Calculations on L12 GaFe3 with PET-OMat-S (machine-learned potential) yield a cell volume per atom of 12.2 Å3/atom. As measured, GaFe3 (Pm-3m) has a volume of 12.45 Å³/atom (diffraction). With DFT-LDA, we obtain for a sodium atom occupying a platinum lattice site in damiaoite (In2Pt) (1 in 8) (remark: doubtful: it includes the strain energy of another functional's geometry) an energy of substitution of 2.56 eV. Calculations on the neutral scandium self-interstitial in InSc8S4 [I4/m, no. 87] (26-atom cell) with r²SCAN+rVV10 yield a DOS within ~0.4 eV of E_F of 0.697 states/eV per atom. With mBEEF, we obtain for the neutral rubidium self-interstitial in Rb2SeCl6 [Fm-3m, no. 225] (36-atom cell) (remark: doubtful: a missing or small moment may come from starting with too little spin, or none) a calculated maximum gap around the Fermi energy of 1.679 eV and a calculated occupied-unoccupied gap of 0.000 eV. With HISS, we obtain for AgPdS4 [P2/c, no. 13] a calculated electronic band gap of 0.00 eV. With DFT (PBEsol), we obtain for SrTe3 [P-421m, no. 113] a CBM effective mass of 0.17 m0. Calculations on an Al3Cu2CoZrSc2(010) slab [Amm2, no. 38] (22.6 Å film) with HSE06 hybrid DFT yield a workfunction of 3.30 eV. Calculations on the (010) surface of Mg2AgInSe4 [Cm] (4.3 Å film) with r2SCAN meta-GGA yield an E_vac − E_CBM of 3.71 eV. Calculations on Ti7ScAs8 [Cm, no. 8] with r2SCAN meta-GGA yield a ΔH_f of -1.12 eV/atom. Calculations on the (110) surface of Y5PdCu4 [P4/mmm] (9.7 Å film) with DFT (PBEsol) yield a DOS within ~0.2 eV of E_F of 0.843 states/eV per atom. Calculations on P substituting for Ge (site 1 of 6) in Ge3Si [R3m] (1 in 24) with HSE06 hybrid DFT yield a calculated maximum gap around the Fermi energy of 0.527 eV and a calculated occupied-unoccupied gap of 0.000 eV. Calculations on a NiAgO2(001) slab [C2/c, no. 15] (5.0 Å film) with HSE06 hybrid DFT (remark: doubtful: it includes the strain energy of another functional's geometry) yield a surface energy per unit area of 0.38 J/m². With optB86b-vdW, we obtain for an In5Hf2(100) slab [P4/mbm, no. 127] (15.3 Å film) a DOS within ~0.2 eV of E_F of 0.760 states/eV per atom. Calculations on a neutral nickel monovacancy in NiNa2O2 [Cmc21, no. 36] (30-atom cell) with DFT (PBEsol) yield a total spin moment per cell of 2 Bohr magnetons and a highest spin moment of any atom of 0.441 Bohr magnetons. Calculations on marcasite-type Bi2Pt with r2SCAN meta-GGA yield a cell volume per atom of 26.9 Å3/atom. Experiment gives Bi2Pt (Pa-3) a volume of 25.08 Å³/atom (diffraction). Calculations on HfCu2Ni [Pmn21] with r2SCAN meta-GGA yield a DOS within ~0.4 eV of E_F of 0.491 states/eV per atom and a ΔH_mix relative to HfNi3 (Pmmn) and HfCu3 (Pmmn) of 1.138 meV per atom. Calculations on an ordered Sn0.4Ge0.6Te(010) slab [Cm, no. 8] (8.5 Å film) with HSE06 hybrid DFT yield an IP of 4.71 eV. With r²SCAN+D3(BJ)-ATM, we obtain for an AgMo6(010) slab [Fmmm, no. 69] (4.4 Å film) a DOS within ~0.2 eV of E_F of 0.907 states/eV per atom. Calculations on a neutral Ca-on-Co antisite in Ca2CoNi3P4 [P-4m2] (40-atom cell) with PBEsol+DMFT yield a long-time d-shell moment in the paramagnet (maximum over sites) of 0.416 Bohr magnetons and a largest instantaneous d-shell moment m_inst of 1.446 Bohr magnetons. With DFT (PBEsol), we obtain for a SnSr5Se6(010) slab [C2/m, no. 12] (19.6 Å film) an E_vac − E_CBM of 1.88 eV. With HSE06 hybrid DFT, we obtain for the neutral oxygen interstitial in ordered InP0.8As0.2 [C2/m, no. 12] (30-atom cell, from the pure elements) (remark: doubtful: it includes the strain energy of another functional's geometry) a ΔE_f of -2.27 eV. Calculations on IrTa [I41/amd, no. 141] with r²SCAN+rVV10 yield a cell volume per atom of 15.8 Å3/atom. Measurements on IrTa (Pmma) find a volume of 15.47 Å³/atom (diffraction). Calculations on Mo substituting for Al in AlN [Fm-3m] (1 in 27) with HSE06 hybrid DFT yield an a-axis lattice constant of 4.051 angstrom, an average distance from the impurity site to the 6 nearest atoms of 2.114 angstrom and a volume change per atom of 1.546 %. Calculations on the (110) surface of Ti2MoCu [Fm-3m] (4.3 Å film) with r2SCAN meta-GGA yield a DOS within ~0.2 eV of E_F of 1.261 states/eV per atom. With DFT (PBEsol), we obtain for Ba substituting for La in CaLa2CoBi [P2/m] (1 in 12) an energy of substitution of 0.54 eV. With r2SCAN meta-GGA, we obtain for antiperovskite Cr3NAs a DOS within ~0.4 eV of E_F of 0.711 states/eV per atom, a spin polarization ratio near the Fermi energy of 5.21 % and a highest spin moment of any atom of 2.422 Bohr magnetons. Calculations on the (11-20) surface of MgSc2O [R3m] (8.0 Å film) with r2SCAN meta-GGA yield a workfunction of 3.28 eV. With HSE06 hybrid DFT, we obtain for a (100)-oriented film of Zn2BaSb2 (about 13 Å thick (on the ordered crystal's own axes), with Hg for the outermost Zn) a DOS within ~0.2 eV of E_F of 0.304 states/eV per atom. Calculations on the (11-20) surface of Co3CuAl2 [P3m1] (3.9 Å film) with DFT (PBEsol) yield a workfunction of 4.27 eV. Calculations on a Ni7Nb2(001) slab [C2/m, no. 12] (17.6 Å film) with HSE06 hybrid DFT (remark: doubtful: it includes the strain energy of another functional's geometry) yield a surface energy per unit area of 2.45 J/m². Calculations on a cobalt atom occupying a nickel lattice site in Ni4Ta5P4 [P-1, no. 2] (1 in 8) with r2SCAN meta-GGA yield an a-axis lattice constant of 3.500 angstrom, a b-axis length of 7.197 angstrom, a c of 7.218 angstrom, an average distance from the impurity site to the 3 nearest atoms of 2.178 angstrom and a volume change per atom of -0.111 %. Calculations on VMo3S6Se2 [P-6m2, no. 187] with TASK yield a highest spin moment of any atom of 1.215 Bohr magnetons.